| Formula | Space group | Case | Method | Remark | Volume [A^3/atom] | experiment |
|---|---|---|---|---|---|---|
| Pt2Fe5Pd3 | P2/m | - | r2SCAN | - | 13.8 | - |
| NiTaTiSi₃ | Amm2 | - | r2SCAN | - | 14.0 | - |
| MoPbF₆ | P312 | - | HSE06 | - | 17.6 | - |
| Al₃Ni₃Ru₂Si₂ | Amm2 | +3% equibiaxial strain in (001) | HISS | - | 12.2 | - |
| PbGa₂BaO₆ | R-3 | - | LDA | - | 15.2 | - |
| Cu₂Ag₂Ni₃ | C2/m | - | PBEsol | - | 12.4 | - |
| TaCoNiPt | F-43m | - | MS2 | - | 13.0 | - |
| ScY₃O₆ | R-3 | pressure: 8 GPa | PET-OMat-S (machine-learned potential) | - | 13.6 | - |
| TaNb2Ni2Al7 | Cm | - | PBEsol | - | 14.9 | - |
| SbF3 | Ama2 | - | rev-vdW-DF2 | doubtful: two programs disagree under rev-vdW-DF2 | 15.6 | volume = 16.76 Å³/atom (diffraction) |
| Ag₈TaZr | Cmmm | - | r2SCAN | - | 17.8 | - |
| C18H14O2Se2 | P-1 | at 2 GPa | BEEF-vdW | - | 10.4 | - |